Within an estimate of Ce³⁺'s light (PBEsol ΔSCF and a learned potential's force constants, scaled to measurement), Cl1 O4 Y3 [Cmcm] is found to have an estimated Ce³⁺ 5d→4f emission energy of 3.08 eV.
Cs1 Gd1 Mg1 S3 [Cmcm] was studied in an estimate of Ce³⁺'s light (r2SCAN+U ΔSCF and a learned potential's force constants, scaled to measurement), where its estimated Ce³⁺ 5d→4f emission energy equals 2.55 eV.
Gd3 O12 Sc5 [Ia-3d] was studied in an estimate of Ce³⁺'s light (PBEsol ΔSCF and a learned potential's force constants, scaled to measurement), where its estimated Ce³⁺ 5d→4f emission energy equals 2.72 eV.
LuAM (LuAM) was studied in an estimate of Ce³⁺'s light (r2SCAN+U ΔSCF and a learned potential's force constants, scaled to measurement), where its estimated Ce³⁺ 5d→4f emission energy equals 2.91 eV.
La2 Mg1 O2 Se2 [P-4m2] was studied in an estimate of Ce³⁺'s light (r2SCAN+U ΔSCF and a learned potential's force constants, scaled to measurement), where its estimated Ce³⁺ 5d→4f emission energy equals 2.47 eV.
zircon-type lutetium orthophosphate was studied in an estimate of Ce³⁺'s light (PBEsol ΔSCF and a learned potential's force constants, scaled to measurement), where its estimated Ce³⁺ 5d→4f emission energy equals 3.76 eV.
Within an estimate of Ce³⁺'s light (r2SCAN+U ΔSCF and a learned potential's force constants, scaled to measurement), B1 O3 Sb1 Sr3 [P63/mmc] is found to have an estimated Ce³⁺ 5d→4f emission energy of 2.55 eV.
Within an estimate of Ce³⁺'s light (r2SCAN+U ΔSCF and a learned potential's force constants, scaled to measurement), Ca3 I3 P1 [I4132] is found to have an estimated Ce³⁺ 5d→4f emission energy of 2.41 eV.
Within an estimate of Ce³⁺'s light (r2SCAN+U ΔSCF and a learned potential's force constants, scaled to measurement), Ba5 Ga4 Se10 [Fmm2] is found to have an estimated Ce³⁺ 5d→4f emission energy of 2.45 eV.
Within an estimate of Ce³⁺'s light (r2SCAN+U ΔSCF and a learned potential's force constants, scaled to measurement), sodium yttrium diphosphate [P21] is found to have an estimated Ce³⁺ 5d→4f emission energy of 3.85 eV.
Within an estimate of Ce³⁺'s light (PBEsol ΔSCF and a learned potential's force constants, scaled to measurement), SrY2O4 [Pnma] is found to have an estimated Ce³⁺ 5d→4f emission energy of 2.34 eV.
H6 Os1 Sr2 [Fm-3m] was studied in an estimate of Ce³⁺'s light (PBEsol ΔSCF and a learned potential's force constants, scaled to measurement), where its estimated Ce³⁺ 5d→4f emission energy equals 3.02 eV.
Within an estimate of Ce³⁺'s light (r2SCAN+U ΔSCF and a learned potential's force constants, scaled to measurement), Ba2 Mg2 O11 P2 Se1 [P21/c] is found to have an estimated Ce³⁺ 5d→4f emission energy of 3.87 eV.
Within an estimate of Ce³⁺'s light (r2SCAN+U ΔSCF and a learned potential's force constants, scaled to measurement), Ba3 F12 Sc2 [P4/mbm] is found to have an estimated Ce³⁺ 5d→4f emission energy of 4.07 eV.
Ba1 O8 P2 Sn1 [C2/m] was studied in an estimate of Ce³⁺'s light (r2SCAN+U ΔSCF and a learned potential's force constants, scaled to measurement), where its estimated Ce³⁺ 5d→4f emission energy equals 4.06 eV.
YAG (yttrium aluminum garnet) was studied in an estimate of Ce³⁺'s light (r2SCAN+U ΔSCF and a learned potential's force constants, scaled to measurement), where its estimated Ce³⁺ 5d→4f emission energy equals 2.39 eV.